- CuO3Sn2 (P4mm), on the lattice of CdSn2O3: r2SCAN+D3(BJ) calculated electronic band gap 0.00 eV
- Au2BiIn5Ni2 (P3m1): PBEsol+DMFT maximum PM-phase persistent d-shell moment 0.040 μB, largest instantaneous d-electron local moment 0.945 μB, quasiparticle mass enhancement 1/Z 1.117
- Al2As2Ca (R-3m): r2SCAN a 3.976 Å, unit cell dimension c 25.51 Å, theoretical density 3.478 g/cm^3, mean nearest-neighbour distance 2.615 Å
- AlGaMn2N (P4/mmm): MACE-MPA-0 (machine-learned potential) c44 77.86 GPa, VRH Poisson's ratio 0.243, isotropic aggregate V_P 6.260 km s⁻¹, shear sound speed (polycrystalline) 3.648 km s⁻¹, Debye temperature from elastic constants 539.2 K
- FeGaMnV (P-43m): SevenNet-0 (machine-learned potential) B_0 184 GPa
- LaTiNbO6 (P-31c): DD-PBE0 calculated min. direct gap 5.582 eV
- NiV2O6 (Cmmm): PBEsol N(E) within ~0.4 eV of E_F 0.414 states/eV per atom, spin polarization P close to the Fermi level 12.10 %, maximum atom-resolved spin moment 0.861 μB
- gadolinium fluoride (P63/m): PBEsol magnetization M 1.75 μB per atom [observed: GdF3 (Pnma): saturation moment per atom 1.75 μB (powder, 2 K, VSM magnetometry)]
- C5TaTi4 (I4/m), at 5 GPa: r2SCAN relative volume change -1.719 %
- Mg2SiS4 (P-3m1), -2% uniaxial strain along [11-20]: SCAN+rVV10 calculated electronic band gap 2.78 eV
- GaSn4Sr2Zn3 (P-4m2): PET-MAD-S 1.6 (machine-learned potential) atomic volume 24.8 Å3/atom
- CoCuSrZn (R3m): MACE-MPA-0 (machine-learned potential) B_0 50 GPa